In experiments on YCo3 (R-3m), the volume is 14.79 Å³/atom (diffraction). Calculations on the Y-Co compound YCo3 (space group Cmcm, orthorhombic) with DFT-r2SCAN yield a mean atomic volume of 15.8 Å3/atom.